Relaxed structures from a DFT study of Ga on Zn's site in ZnTe (F-43m)

They can include metastable forms, forms that only their symmetry keeps from distorting, and reference structures, such as a clean host or a free molecule. Many lattices were held, and may come from another functional.

A supercell with the defect (1 Ga, 32 Te and 31 Zn atoms, charge +1), relaxed in r2SCAN:
64
Lattice="0 12.228 0 -12.228 0 0 0 0 12.228" pbc="T T T"
Zn -3.081 3.075 0.038
Zn -6.116 6.113 0.002
Zn -0.001 6.112 0.002
Zn -9.155 9.15 0.037
Zn -6.117 12.226 0.003
Ga -0.003 12.226 0.001
Te -10.696 1.533 1.529
Te -4.594 1.531 1.528
Te -7.645 4.583 1.527
Te -1.528 4.596 1.527
Te -10.698 7.636 1.528
Te -4.579 7.649 1.528
Te -7.632 10.701 1.527
Te -1.53 10.698 1.529
Zn -3.079 0.033 3.078
Zn -6.118 3.06 3.064
Zn -0.038 3.074 3.078
Zn -9.168 6.11 3.064
Zn -3.063 6.113 3.064
Zn -12.196 9.149 3.08
Zn -6.115 9.164 3.064
Zn -9.154 12.191 3.079
Te -7.645 1.531 4.58
Te -1.528 1.531 4.592
Te -10.697 4.582 4.579
Te -4.585 4.588 4.584
Te -7.64 7.643 4.584
Te -1.528 7.648 4.58
Te -10.697 10.701 4.593
Te -4.58 10.7 4.579
Zn -0.001 -0.001 6.116
Zn -9.168 3.061 6.114
Zn -3.064 3.061 6.117
Zn -6.115 6.113 6.116
Zn 0 6.112 6.116
Zn -9.168 9.164 6.117
Zn -3.064 9.164 6.115
Zn -6.115 12.226 6.116
Te -10.697 1.532 7.632
Te -4.58 1.532 7.644
Te -7.64 4.589 7.639
Te -1.527 4.583 7.644
Te -10.697 7.649 7.645
Te -4.584 7.643 7.64
Te -7.645 10.7 7.644
Te -1.528 10.702 7.631
Zn -9.154 0.033 9.153
Zn -12.196 3.074 9.154
Zn -6.115 3.061 9.167
Zn -9.168 6.113 9.168
Zn -3.063 6.111 9.168
Zn -0.04 9.149 9.151
Zn -6.117 9.163 9.168
Zn -3.081 12.189 9.153
Te -7.632 1.531 10.696
Te -1.532 1.533 10.695
Te -10.697 4.596 10.697
Te -4.58 4.584 10.696
Te -7.646 7.649 10.697
Te -1.527 7.635 10.697
Te -10.697 10.698 10.694
Te -4.594 10.7 10.697
Zn -9.153 3.074 12.195
Zn -3.079 9.149 12.193

A supercell with the defect (1 Ga, 108 Te and 107 Zn atoms, charge +1), relaxed in r2SCAN:
216
Lattice="0 18.342 0 -18.342 0 0 0 0 18.342" pbc="T T T"
Zn -12.211 0 -0.002
Zn -6.138 0.001 0.001
Ga -0.002 -0.002 0
Zn -9.172 3.061 0
Zn -3.081 3.077 0.04
Zn -6.114 6.114 0.002
Zn -0.001 6.132 -0.001
Zn -15.282 9.171 0
Zn -9.171 9.171 0
Zn -3.06 9.171 0
Zn -12.228 12.228 0.003
Zn 0 12.206 0.001
Zn -15.266 15.264 0.039
Zn -9.172 15.282 0.001
Te -16.812 1.53 1.529
Te -10.697 1.53 1.529
Te -4.601 1.528 1.529
Te -13.763 4.579 1.529
Te -7.644 4.587 1.527
Te -1.529 4.598 1.528
Te -16.812 7.645 1.529
Te -10.701 7.641 1.528
Te -4.586 7.643 1.528
Te -13.756 10.699 1.528
Te -7.641 10.702 1.528
Te -1.53 10.695 1.531
Te -16.814 13.743 1.529
Te -10.7 13.756 1.529
Te -4.579 13.763 1.53
Te -13.744 16.813 1.528
Te -7.647 16.811 1.531
Te -1.533 16.81 1.531
Zn -9.172 0 3.061
Zn -3.08 0.039 3.079
Zn -12.224 3.056 3.056
Zn -6.127 3.066 3.067
Zn -0.04 3.077 3.079
Zn -15.285 6.118 3.057
Zn -9.172 6.116 3.058
Zn -3.066 6.123 3.065
Zn -12.226 9.17 3.058
Zn -6.116 9.172 3.058
Zn 0 9.17 3.061
Zn -15.278 12.216 3.067
Zn -9.17 12.226 3.058
Zn -3.057 12.223 3.058
Zn -18.304 15.263 3.08
Zn -12.221 15.275 3.067
Zn -6.118 15.285 3.058
Zn -15.265 18.302 3.079
Te -13.763 1.529 4.578
Te -7.644 1.528 4.587
Te -1.53 1.528 4.6
Te -16.812 4.579 4.578
Te -10.701 4.585 4.584
Te -4.587 4.587 4.586
Te -13.757 7.641 4.584
Te -7.642 7.643 4.585
Te -1.528 7.642 4.586
Te -16.815 10.698 4.587
Te -10.699 10.7 4.585
Te -4.585 10.701 4.585
Te -13.757 13.754 4.587
Te -7.641 13.757 4.585
Te -1.53 13.762 4.58
Te -16.814 16.812 4.6
Te -10.7 16.813 4.586
Te -4.58 16.812 4.58
Zn -6.114 0.002 6.115
Zn -15.285 3.057 6.118
Zn -9.172 3.058 6.116
Zn -3.067 3.066 6.124
Zn -12.227 6.115 6.115
Zn -6.116 6.117 6.117
Zn -0.002 6.114 6.114
Zn -15.283 9.17 6.117
Zn -9.171 9.171 6.115
Zn -3.058 9.171 6.116
Zn -12.226 12.225 6.117
Zn -6.115 12.227 6.115
Zn 0.002 12.227 6.115
Zn -15.278 15.275 6.126
Zn -9.17 15.284 6.116
Zn -3.058 15.284 6.119
Zn -12.228 18.34 6.114
Zn -0.001 18.34 6.135
Te -16.812 1.53 7.645
Te -10.701 1.528 7.64
Te -4.587 1.528 7.643
Te -13.757 4.585 7.64
Te -7.642 4.586 7.642
Te -1.528 4.587 7.642
Te -16.814 7.641 7.64
Te -10.699 7.643 7.642
Te -4.585 7.643 7.643
Te -13.756 10.699 7.643
Te -7.642 10.7 7.642
Te -1.528 10.701 7.641
Te -16.815 13.755 7.644
Te -10.699 13.757 7.643
Te -4.585 13.757 7.642
Te -13.755 16.814 7.643
Te -7.641 16.814 7.641
Te -1.531 16.811 7.647
Zn -15.282 0 9.17
Zn -9.171 0 9.171
Zn -3.06 0 9.172
Zn -12.226 3.059 9.17
Zn -6.116 3.059 9.172
Zn 0 3.061 9.17
Zn -15.283 6.116 9.17
Zn -9.17 6.115 9.171
Zn -3.057 6.116 9.172
Zn -12.226 9.171 9.171
Zn -6.114 9.171 9.171
Zn 0.001 9.171 9.171
Zn -15.283 12.226 9.173
Zn -9.171 12.227 9.172
Zn -3.058 12.226 9.171
Zn -12.226 15.284 9.172
Zn -6.116 15.284 9.171
Zn 0 15.281 9.172
Te -13.755 1.528 10.698
Te -7.64 1.528 10.701
Te -1.53 1.531 10.695
Te -16.814 4.587 10.698
Te -10.699 4.586 10.699
Te -4.584 4.585 10.701
Te -13.756 7.643 10.699
Te -7.642 7.643 10.7
Te -1.527 7.641 10.701
Te -16.814 10.701 10.701
Te -10.699 10.7 10.7
Te -4.585 10.699 10.7
Te -13.757 13.758 10.701
Te -7.642 13.757 10.7
Te -1.528 13.755 10.699
Te -16.811 16.811 10.695
Te -10.701 16.815 10.701
Te -4.586 16.814 10.699
Zn -12.228 0.003 12.228
Zn 0.001 0 12.206
Zn -15.275 3.067 12.216
Zn -9.169 3.059 12.226
Zn -3.056 3.057 12.224
Zn -18.339 6.114 12.228
Zn -12.225 6.117 12.225
Zn -6.114 6.115 12.227
Zn -15.283 9.172 12.226
Zn -9.171 9.171 12.227
Zn -3.057 9.17 12.226
Zn -12.227 12.227 12.228
Zn -6.116 12.226 12.226
Zn -0.001 12.228 12.228
Zn -15.284 15.285 12.224
Zn -9.171 15.284 12.227
Zn -3.065 15.276 12.217
Zn -6.114 18.34 12.228
Te -16.813 1.53 13.74
Te -1.529 16.815 13.741
Te -10.698 1.528 13.755
Te -4.579 1.53 13.763
Te -13.755 4.587 13.754
Te -7.64 4.585 13.757
Te -1.529 4.58 13.762
Te -16.813 7.644 13.755
Te -10.699 7.643 13.756
Te -4.584 7.642 13.757
Te -13.757 10.702 13.757
Te -7.642 10.7 13.757
Te -1.527 10.699 13.755
Te -16.812 13.764 13.763
Te -10.7 13.758 13.757
Te -4.585 13.755 13.755
Te -13.763 16.813 13.763
Te -7.643 16.814 13.755
Zn -15.266 0.04 15.262
Zn -9.171 0 15.282
Zn -18.305 3.077 15.263
Zn -12.217 3.067 15.274
Zn -6.117 3.058 15.285
Zn -15.275 6.124 15.275
Zn -9.17 6.116 15.284
Zn -3.057 6.118 15.285
Zn -12.226 9.172 15.284
Zn -6.115 9.17 15.284
Zn 0.001 9.171 15.282
Zn -15.285 12.225 15.286
Zn -9.172 12.226 15.285
Zn -3.065 12.217 15.276
Zn -12.224 15.285 15.285
Zn -6.124 15.274 15.275
Zn -0.043 15.263 15.262
Zn -3.082 18.3 15.264
Te -13.743 1.53 16.811
Te -7.647 1.532 16.811
Te -1.532 1.53 16.811
Te -16.813 4.598 16.812
Te -10.699 4.587 16.813
Te -4.579 4.58 16.812
Te -13.755 7.643 16.813
Te -7.64 7.641 16.814
Te -1.53 7.646 16.811
Te -16.811 10.696 16.812
Te -10.701 10.702 16.814
Te -4.586 10.699 16.814
Te -1.529 13.742 16.814
Te -13.763 13.764 16.813
Te -7.643 13.756 16.814
Te -16.813 16.812 16.81
Te -10.696 16.812 16.812
Te -4.602 16.813 16.814
Zn -15.264 3.077 18.303
Zn -12.228 6.114 18.34
Zn -6.114 12.228 18.34
Zn -3.08 15.263 18.302

A supercell with the defect (1 Ga, 32 Te and 31 Zn atoms, charge +1), relaxed in HSE06 with r2SCAN's correction to the forces for the k-mesh:
64
Lattice="0 12.2754 0 -12.2754 0 0 0 0 12.2754" pbc="T T T"
Zn -6.14 -0.001 0.001
Ga -0.002 -0.001 0.001
Zn -3.091 3.088 0.04
Zn -6.14 6.137 0.002
Zn -0.001 6.136 0.001
Zn -9.19 9.186 0.039
Te -10.745 1.531 1.53
Te -4.612 1.537 1.534
Te -7.676 4.6 1.533
Te -1.534 4.615 1.534
Te -10.738 7.664 1.534
Te -4.596 7.68 1.532
Te -7.661 10.742 1.533
Te -1.528 10.747 1.527
Zn -3.089 0.036 3.088
Zn -6.143 3.074 3.077
Zn -0.039 3.087 3.09
Zn -9.202 6.133 3.077
Zn -3.076 6.14 3.076
Zn -12.239 9.186 3.089
Zn -6.136 9.2 3.075
Zn -9.189 12.236 3.09
Te -7.676 1.536 4.598
Te -1.535 1.538 4.611
Te -10.739 4.599 4.597
Te -4.603 4.607 4.602
Te -7.669 7.673 4.602
Te -1.532 7.679 4.596
Te -10.738 10.741 4.612
Te -4.596 10.743 4.595
Zn -0.002 -0.001 6.139
Zn -9.203 3.073 6.138
Zn -3.078 3.074 6.142
Zn -6.139 6.136 6.139
Zn -0.001 6.135 6.14
Zn -9.202 9.198 6.142
Zn -3.076 9.2 6.135
Zn -6.139 12.273 6.139
Te -10.74 1.536 7.662
Te -4.597 1.536 7.676
Te -7.67 4.606 7.669
Te -1.533 4.599 7.676
Te -10.739 7.678 7.676
Te -4.603 7.673 7.668
Te -7.676 10.742 7.676
Te -1.534 10.742 7.66
Zn -9.191 0.033 9.19
Zn -12.243 3.084 9.191
Zn -6.139 3.072 9.202
Zn -9.203 6.137 9.203
Zn -3.078 6.133 9.201
Zn -6.143 9.198 9.201
Zn -0.04 9.185 9.187
Zn -3.091 12.236 9.189
Te -7.663 1.536 10.739
Te -1.531 1.531 10.745
Te -10.739 4.613 10.739
Te -4.598 4.6 10.739
Te -7.677 7.678 10.739
Te -1.534 7.663 10.737
Te -10.746 10.746 10.744
Te -4.613 10.741 10.738
Zn -9.19 3.086 12.242
Zn -3.089 9.186 12.239

A supercell with the defect (1 Ga, 32 Te and 31 Zn atoms, charge +1), relaxed in PBEsol with r2SCAN's correction to the forces for the k-mesh:
64
Lattice="0 12.1413 0 -12.1413 0 0 0 0 12.1413" pbc="T T T"
Zn -6.072 0 0
Zn -3.057 3.053 0.038
Zn -6.073 6.069 0
Zn -0.001 6.069 0
Zn -9.091 9.086 0.037
Ga -0.004 12.138 0.004
Te -10.613 1.528 1.526
Te -4.562 1.521 1.518
Te -7.59 4.552 1.516
Te -1.516 4.566 1.516
Te -10.621 7.58 1.517
Te -4.549 7.593 1.517
Te -7.576 10.626 1.515
Te -1.527 10.614 1.527
Zn -6.076 3.04 3.043
Zn -9.102 6.066 3.043
Zn -3.042 6.071 3.042
Zn -6.071 9.1 3.041
Zn -3.057 0.032 3.057
Zn -0.037 3.052 3.056
Zn -12.109 9.084 3.057
Zn -9.089 12.104 3.056
Te -7.591 1.52 4.548
Te -10.621 4.551 4.548
Te -1.518 7.592 4.549
Te -4.549 10.624 4.548
Te -1.518 1.521 4.561
Te -4.552 4.556 4.552
Te -7.585 7.59 4.551
Te -10.621 10.624 4.562
Zn -6.073 -0.001 6.072
Zn -0.001 0 6.071
Zn -9.102 3.04 6.071
Zn -3.044 3.04 6.075
Zn -6.071 6.071 6.07
Zn -0.001 6.068 6.073
Zn -9.102 9.098 6.075
Zn -3.043 9.1 6.07
Te -10.621 1.521 7.577
Te -4.548 1.52 7.59
Te -7.584 4.557 7.583
Te -1.517 4.551 7.59
Te -10.621 7.593 7.59
Te -4.552 7.589 7.585
Te -7.59 10.625 7.59
Te -1.516 10.625 7.575
Zn -9.091 0.031 9.09
Zn -6.072 3.039 9.101
Zn -12.111 3.05 9.091
Zn -9.102 6.07 9.101
Zn -3.044 6.066 9.101
Zn -6.076 9.097 9.101
Zn -0.037 9.085 9.088
Zn -3.056 12.104 9.089
Te -7.577 1.521 10.62
Te -1.527 1.528 10.614
Te -10.621 4.564 10.62
Te -4.548 4.551 10.62
Te -7.591 7.594 10.621
Te -1.518 7.579 10.62
Te -10.614 10.616 10.613
Te -4.562 10.624 10.621
Zn -9.09 3.052 12.11
Zn -3.057 9.084 12.109
